{"compound": "AlB2N3", "space_group": "I-4m2", "system": "-0.8% biaxial strain in the (001) plane", "method": "MACE-MPA-0+D3(BJ) (machine-learned potential)", "atomic volume [Å³ per atom]": 7.2}
{"compound": "rock-salt CsI", "experiment": "CsI (CsCl type, Pm-3m): longitudinal speed of sound = 2.225 km/s (286 K, Hill average of single-crystal elastic constants, ultrasonic pulse), transverse speed of sound = 1.276 km/s (286 K, Hill average from single-crystal constants, ultrasonic pulse), Debye temperature = 120 K (calorimetric); CsI (Pm-3m): Poisson's ratio = 0.265 (isotropic value compiled from measured elastic data)", "method": "GGA-PBEsol", "Poisson's ratio (Hill)": 0.307, "longitudinal sound velocity vl (polycrystalline) [km s⁻¹]": 2.031, "isotropic aggregate VS [km s⁻¹]": 1.071, "elastic Debye temperature θD [K]": 93.24}
{"compound": "antifluorite Na2O", "method": "PBE+D3", "remark": "doubtful", "directionally averaged hole effective mass (harmonic mean) [m0]": 1.221}
{"compound": "rhombohedral Al4C3", "system": "at 15 GPa", "method": "r²SCAN", "directionally averaged hole effective mass (harmonic mean) [m0]": 0.806}
{"compound": "K7LiS4", "space_group": "P-43m", "method": "r²SCAN", "remark": "doubtful: it includes the strain energy of another functional's geometry", "formation enthalpy [eV/atom]": -1.22}
{"compound": "LiF", "experiment": "thermal conductivity = 0.1 W/(cm K) (273 K, lattice part, isotopically pure 7Li)", "method": "GGA-PBEsol", "Tr(κL)/3 at 300 K [W m⁻¹ K⁻¹]": 14.36, "isotopically pure lattice thermal conductivity κ_pure at 300 K, averaged over x, y and z [W m⁻¹ K⁻¹]": 14.46}
{"compound": "zinc-blende AlP", "space_group": "F-43m", "experiment": "band gap = 2.45 eV (300 K, indirect absorption edge)", "method": "HSE06@PBE", "computed VBM–CBM gap [eV]": 2.30}
{"compound": "Cd4Te3S", "space_group": "P-43m", "method": "PET-OMAD-S (machine-learned potential)", "bulk modulus [GPa]": 43}
{"compound": "Zn3CdTe4", "space_group": "P-43m", "method": "PBE0", "remark": "doubtful: it includes the strain energy of another functional's geometry", "alloy formation enthalpy from the F-43m parent compounds CdTe and ZnTe [meV/atom]": 8.569}
{"compound": "C40 TaSi2", "method": "PET-OMAD-S (machine-learned potential)", "remark": "without LO-TO splitting", "highest optical phonon frequency at Γ [cm-1]": 396}
{"compound": "HgCdSe2", "space_group": "R3m", "method": "GGA-PBE", "atomic volume [Å³ per atom]": 30.2}
{"compound": "Ga3AlSb4", "space_group": "P-4m2", "method": "GGA-PBEsol", "bulk modulus [GPa]": 53}
{"compound": "GaAl2P3", "space_group": "I-4m2", "system": "-0.8% uniaxial strain along [001]", "method": "DFT-LDA", "atomic volume [Å³ per atom]": 20.0}
{"compound": "TaWN", "space_group": "P4/nmm", "method": "DFT-LDA", "formation enthalpy [eV/atom]": -1.01}
{"compound": "rock-salt ScN", "system": "+1.6% uniaxial strain along [110]", "experiment": "unstrained ScN (Fm-3m): volume = 10.94 Å³/atom (diffraction)", "method": "PW91", "atomic volume [Å³ per atom]": 11.6}
{"compound": "CuIr3", "space_group": "Pm-3m", "method": "GGA-PBEsol", "density of states within about 0.4 eV of the Fermi energy [states/eV per atom]": 1.349, "Hill-averaged shear modulus GH [GPa]": 131.6, "VRH-averaged elastic modulus E [GPa]": 347.2, "maximum phonon frequency at Γ (simulation cell) [cm-1]": 213.9, "mixing energy relative to Ir and Cu in the Fm-3m structure [meV/atom]": 223.3, "Poisson's ratio (Hill)": 0.320}